First-principles data

HSE06 hybrid DFT run on Sr2ZnMoO6 (I4/m), (112) surface plane, top layer 2 O, then O, from the bulk band edges finished: ionization energy = 7.31 eV
HSE06 hybrid DFT run on CdBe4Te5 (I-4m2), (100) surface, ending in CdBe4Te5 over CdBe4Te5, from the bulk band edges finished: ionization energy = 5.46 eV
HSE06 hybrid DFT run on AlVO4 (C2/m), (001) surface plane, top layer 2 O, then Al, from the bulk band edges finished: ionization energy = 8.32 eV
r2SCAN meta-GGA run on La4Ti3O12 (R-3), (0001) surface plane, top layer La, then 3 O, from the bulk band edges finished: ionization energy = 5.48 eV
r2SCAN meta-GGA run on BaBi2F8 (C2/m), (100) surface plane, top layer 2 F, then F, from the bulk band edges finished: ionization energy = 7.53 eV
r2SCAN+rVV10 run on Ba5Se4S (Immm), (001) surface plane, top layer a half layer of BaSe, then BaS, from the bulk band edges finished: ionization energy = 4.69 eV
HSE06 hybrid DFT run on ZnSc2O4 (Fd-3m), (100) surface, ending in half a plane of Zn over Sc2O4, from the bulk band edges finished: ionization energy = 6.62 eV
r2SCAN+rVV10 run on BaAg2SiSe4 (I-42m), (101) surface plane, top layer a half layer of Ba, then Se, from the bulk band edges finished: ionization energy = 3.23 eV
r2SCAN+rVV10 run on MgCdTe2 (P3m1), (11-20) surface plane, top layer MgCdTe2, then MgCdTe2, from the bulk band edges finished: ionization energy = 5.73 eV
r2SCAN+U run on FeSnF4 (P-1), (100) surface plane, top layer F, then Fe, from the bulk band edges finished: ionization energy = 5.34 eV
HSE06 hybrid DFT run on TaNbO4 (C2/m), (110) surface plane, top layer O, then O and Ta, from the bulk band edges finished: ionization energy = 3.91 eV
HSE06 hybrid DFT run on Na4Fe2O5 (P21/c), (10-2) surface plane, top layer O, then Na, from the bulk band edges finished: ionization energy = 5.57 eV
HSE06 hybrid DFT run on orthorhombic Sb2Se3 (Pnma), (101) surface plane, top layer Se, then Se, from the bulk band edges finished: ionization energy = 5.94 eV; vs experiment: Sb2Se3 (orthorhombic, Pbnm setting, Pnma): ionisation energy 5.13 eV ((100) face, XPS valence band edge and secondary electron cut-off)
r2SCAN+rVV10 run on SbSiSe3 (R-3), (10-17) surface, ending in Se over Se (out of SiSe), Si (out of SiSe), SbSe and Se, from the bulk band edges finished: ionization energy = 5.09 eV
HSE06 hybrid DFT run on Ba7B4S13 (C2/c), (001) surface plane, top layer a half layer of S, then S, from the bulk band edges finished: ionization energy = 5.89 eV
r2SCAN meta-GGA run on Ba2Hf3O8 (C2/m), (100) surface, ending in Ba over 4 O, from the bulk band edges finished: ionization energy = 3.27 eV
HSE06 hybrid DFT run on La2Bi4O9 (C2), (201) surface, ending in O over Bi and O, from the bulk band edges finished: ionization energy = 5.54 eV
HSE06 hybrid DFT run on AgMg2GaTe4 (I-42m), (001) surface plane, top layer a half layer of Mg, then 2 Te, from the bulk band edges finished: ionization energy = 6.65 eV
HSE06 hybrid DFT run on ilmenite-type NiMnO3 (R-3), (0001) surface plane, top layer Ni, then 3 O, from the bulk band edges finished: ionization energy = 6.29 eV
HSE06 hybrid DFT run on Sr5Co2N4 (P4/ncc), (001) surface plane, top layer 4 Sr, then 4 N, from the bulk band edges (remark: The ionisation energy lies outside the usual range, so it may be wrong) finished: ionization energy = 2.33 eV
r2SCAN meta-GGA run on CuZnF4 (C2/c), (010) surface plane, top layer 4 F, then Zn, from the bulk band edges finished: ionization energy = 8.15 eV
HSE06 hybrid DFT run on Cu2HgSiTe2Se2 (C2), (110) surface, ending in half a plane of Hg over Te, from the bulk band edges finished: ionization energy = 4.99 eV
HSE06 hybrid DFT run on CaCu2O4 (I41/a), (101) surface plane, top layer a half layer of Cu, then Ca, from the bulk band edges finished: ionization energy = 6.15 eV
HSE06 hybrid DFT run on CuC2S2O6F6 (P-1), (111) surface, ending in CS over OF, from the bulk band edges finished: ionization energy = 8.41 eV
HSE06 hybrid DFT run on Ba2Cu(PO4)2 (C2/m), (001) surface plane, top layer O, then O and Ba, from the bulk band edges finished: ionization energy = 6.90 eV
HSE06 hybrid DFT run on ZnSbAsO6 (P-31c), (0001) surface plane, top layer a half layer of Zn, then 3 O, from the bulk band edges finished: ionization energy = 8.89 eV
HSE06 hybrid DFT run on SrBi2SnS6 (R3), (10-11) surface plane, top layer a half layer of S, then Sn, from the bulk band edges finished: ionization energy = 6.30 eV
r2SCAN meta-GGA run on 3R-LaCuO2, (01-12) surface plane, top layer O, then LaCu, from the bulk band edges finished: ionization energy = 4.46 eV
HSE06 hybrid DFT run on HfTi2Ni4Sb4 (I-42m), (001) surface plane, top layer 2 Ni, then Sb, from the bulk band edges finished: ionization energy = 4.48 eV
HSE06 hybrid DFT run on Ba3Sc2O5S (P4/mmm), (001) surface, ending in half a plane of S over Ba, from the bulk band edges finished: ionization energy = 5.50 eV
r2SCAN+U run on TaMoO4 (Cmmm), (010) surface plane, top layer O, then TaMoO2, from the bulk band edges finished: ionization energy = 5.55 eV
HSE06 hybrid DFT run on Mg5CdO6 (C2/m), (111) surface plane, top layer Mg2O, then O, from the bulk band edges finished: ionization energy = 5.60 eV